skutterudite rhodium triantimonide, lattice fixed to that of CoSb₃ | r2SCAN | nearest-neighbor distance averaged over all atoms 2.555 angstrom | mean distance between the rhodium site and the 6 closest atoms 2.555 angstrom
manganese telluride (MnTe) (P6₃/mmc) | PBE | DOS at E_F 1.029 states/eV per atom | ⟨v_F⟩ 2.808 10⁵ m/s | spin polarization near the Fermi level -33.11 % | largest atomic spin magnetic moment 2.051 μ_B; vs observed: MnTe (NiAs type, P63/mmc): ordered moment 5 μB (for Mn)
C14 Laves phase NbFe₂, shear strain of +2.25% between the [0001] and [1-100] directions | PBEsol | density of states N(E) averaged over approximately E_F ± 0.4 eV 1.405 states/eV per atom | spin polarization near the Fermi level -5.70 % | largest atomic spin magnetic moment 1.353 μ_B
rock salt hafnium nitride | optB88-vdW | density of states N(E) averaged over approximately E_F ± 0.2 eV 0.303 states/eV per atom | ⟨v_F⟩ 10.96 10⁵ m/s
Ge₂SiC₃ (P3m1) | PBEsol | m_h* (harmonic average over directions) 0.415 m_e
GeTiO₃ (R-3), biaxially strained by -3% in the (0001) plane, cell otherwise fixed | PBEsol | m_h* (harmonic average over directions) 0.535 m_e
CaSnSe₂Te, freestanding sheet, lattice fixed to that of PbSnSe₂Te | rev-vdW-DF2 | density of states N(E) averaged over approximately E_F ± 0.2 eV 0.869 states/eV per atom
CaCu5-type LaCo5 (P6/mmm) | PBEsol | density of states N(E) averaged over approximately E_F ± 0.2 eV 1.585 states/eV per atom | spin polarization near the Fermi level -79.61 % | largest atomic spin magnetic moment 1.449 μ_B; vs observed: ordered moment 1.6 μB (for Co, 293 K, time-of-flight neutron powder diffraction)
beta-FeB (Pnma), +1.5% uniaxial strain along [010] | PBE | density of states N(E) averaged over approximately E_F ± 0.2 eV 0.809 states/eV per atom | spin polarization near the Fermi level -72.63 % | largest atomic spin magnetic moment 1.220 μ_B | strain energy per atom 1.432 meV/atom | longitudinal stress in uniaxial tension (+) or compression (−) 3.750 GPa; vs observed: unstrained FeB (Pnma): ordered moment 1.1 μB (for Fe, 4 K, magnetisation)
SrAl₂TiO₆ (R32), pressure: 1.5 GPa | PBE0 | theoretical minimum direct band gap 3.997 eV
GeSi3O8 (P2/m) | GW (G₀W₀@PBE) | theoretical minimum direct band gap 6.554 eV
BaSrNiAsO6 (P4/nmm) | PBE (remark: doubtful: it includes the strain energy of another functional's geometry) | ΔE vs. F-43m order -9.264 meV/atom
titanium dioxide (TiO₂) (P3₁21) | PBEsol+U | theoretical E_gap 3.72 eV; vs observed: TiO2 (anatase, I41/amd): band gap 3.25 eV
Na₂NiGe₂O₆ (Fdd2) | PBE+U | net magnetization 0.18 μB per atom
Mo2VS4Se2, sheet | r2SCAN (remark: doubtful) | work function φ 5.59 eV
Fe₃C₂ (Pnma) | MACE-MPA-0 (machine-learned potential) | softest optical mode frequency at q = 0 (negative if unstable) 50.44 cm-1
GeSnSe₄, freestanding sheet, both in-plane lattice constants changed by +3.2% | LDA (remark: doubtful) | effective mass of electrons 0.35 m_e
Nb₆GaAl (Pm-3) | PET-OMat-S (machine-learned potential) | heat of formation -0.18 eV/atom
Tb₈CoGa₃ (P6₃mc) | PBE | a-axis length 10.07 angstrom | c-axis length 6.961 angstrom
TlInN₂ (P3m1), biaxial ε_∥ = +2%, (10-10) plane | PBE | strain energy per atom 7.168 meV/atom | mean in-plane normal stress in the tension-positive convention 3.213 GPa
MgCoGeO₄ (Imma) | HSE06 | theoretical minimum direct band gap 3.592 eV | largest atomic spin magnetic moment 2.497 μ_B
GeY2S4 (I-4m2) | LDA | m_h* (harmonic average over directions) 0.513 m_e
CdCo₃O₄ (Pm) | CHGNet 0.3.0 (machine-learned potential) (remark: not the ground state) | V/N 13.4 Å^3/atom
Y₃GaC (Pm-3m) | PBEsol | heat of formation -0.52 eV/atom